| Compound | Space group | System | Method | Result | measured |
|---|---|---|---|---|---|
| SnGe5Si2 | P3m1, No. 156 | P3m1-type order, 30% pairs of dissimilar atoms | PET-MAD-S 1.6 (machine-learned potential) | formation energy 0.06 eV/atom | - |
| zinc telluride | F-43m, No. 216 | (110) in-plane biaxial strain of -1% | DFT (LDA) | computed smallest direct gap 1.394 eV | unstrained ZnTe (F-43m): band gap 2.39 eV (2 K) |